| Formula | Symmetry | Case | Functional | Atomic volume [A^3/atom] | lab value |
|---|---|---|---|---|---|
| TaMo | C2/m | - | EAM (force field) | 17 | - |
| monoclinic Cd$_5$ZnS$_4$Te$_2$ | Cm | - | r2SCAN meta-GGA | 27 | - |
| trigonal InAl$_2$P$_2$Sb | P3m1 | +3.6% isotropic strain within the (0001) plane | DFT-LDA | 25 | - |
| trigonal LuInAl$_2$O$_6$ | P$\bar{3}$m1 | - | DFT (PBEsol) | 11 | - |
| cubic Ag$_7$Al | Fm$\bar{3}$m | - | r²SCAN+D3(BJ)-ATM | 17 | - |
| monoclinic Cu$_2$CdSnSSe$_3$ | Cm | - | r²SCAN+rVV10 | 23 | - |
| 2H-gallium(III) phosphide | - | +3% isotropic strain within the (11$\bar{2}$0) plane | DFT-LDA | 21 | unstrained GaP (F-43m): volume 20.24 Å³/atom (diffraction) |
| cubic Sc$_2$SnSe$_4$ | Fd$\bar{3}$m | - | PET-MAD-S 1.6 (machine-learned potential) | 27 | - |
| orthorhombic Zr$_2$TaRh | Cmmm | - | HSEsol | 18 | - |
| LuZnPO | R-3m | -1.6% uniaxial strain along [1-100] | DFT (PBEsol) | 15 | - |
| tetragonal Nb$_2$TaRh | P4/mmm | - | PET-OMat-S (machine-learned potential) | 17 | - |
| CsRb2KH4 | Cmmm | - | DFT (PBEsol) | 26 | - |